InAlPSb [P3m1, #156]
functional: PBEsol
density: 4.493 g/cm³
mean distance to the nearest neighbour: 2.492 Å
lattice constant a: 4.247 Å
lattice constant c: 6.968 Å
mean distance from P to its nearest neighbour: 2.374 Å

V2CP MAX phase [P6_3/mmc, #194]
functional: r2SCAN
density: 5.449 g/cm³
mean distance to the nearest neighbour: 2.155 Å
lattice constant a: 3.069 Å
lattice constant c: 10.82 Å
mean distance from P to its 6 nearest neighbours: 2.414 Å
measured: density = 5.38 g/cm³, a = 3.076, c = 10.915 Å (293 K, powder XRD)

WVSeSTe2 [P3m1], 1 + 1 superlattice
functional: PBE+D3(BJ)
density: 7.988 g/cm³
mean distance to the nearest neighbour: 2.531 Å
lattice constant a: 3.357 Å
lattice constant c: 12.80 Å
mean distance from S to its 3 nearest neighbours: 2.429 Å
mean distance from Se to its 3 nearest neighbours: 2.462 Å

Pt2NiPdSi4 [Pm], 1 + 1 superlattice
functional: PBE
density: 9.541 g/cm³
mean distance to the nearest neighbour: 2.392 Å
lattice constant a: 5.508 Å
lattice constant b: 3.534 Å
lattice constant c: 5.969 Å
β of the conventional cell: 90.26 °

InGaAl4P2As4 [Pmm2, #25], 1 + 1 superlattice
functional: PBE
density: 3.850 g/cm³
mean distance to the nearest neighbour: 2.433 Å
lattice constant a: 4.056 Å
lattice constant b: 12.15 Å
lattice constant c: 5.722 Å
mean distance from Ga to its 4 nearest neighbours: 2.472 Å

Sn2Ge2Se2TeS [Pm], 2 + 2 superlattice
functional: r2SCAN+rVV10
density: 5.569 g/cm³
mean distance to the nearest neighbour: 2.633 Å
lattice constant a: 4.662 Å
lattice constant b: 3.996 Å
lattice constant c: 22.42 Å
β of the conventional cell: 90.17 °

InGaSbBi [R3m, #160], 1 + 1 superlattice
functional: PBEsol
density: 6.450 g/cm³
mean distance to the nearest neighbour: 2.754 Å
lattice constant a: 4.528 Å
lattice constant c: 22.41 Å
mean distance from In to its 4 nearest neighbours: 2.843 Å
mean distance from Ga to its 4 nearest neighbours: 2.730 Å

PbCl2 (lead chloride) [P4_2/mnm, #136]
functional: PBE
density: 4.453 g/cm³
mean distance to the nearest neighbour: 2.923 Å
lattice constant a: 6.817 Å
lattice constant c: 4.463 Å
mean distance from Cl to its 3 nearest neighbours: 2.927 Å
measured: PbCl2 (cotunnite, Pnma): density = 5.85 g/cm³